Calculated properties

Crystal & Symmetry & System & Functional & Result & measured \\
\hline
NiTa$_2$O$_6$ (nickel tantalate) & P4$_2$/mnm & - & HSE06 & computed widest gap near the Fermi level 4.363 eV; computed gap between filled and empty levels 4.363 eV; largest spin moment on one atom 1.735 μB & ordered moment = 1.6 μB (for Ni, 1.5 K, neutron powder diffraction) \\
Hf$_5$N$_4$ & I4/m & (100) surface plane, film thickness 3.5 Å & HSE06 & density of states within about 0.2 eV of the Fermi level 0.398 states/eV per atom & - \\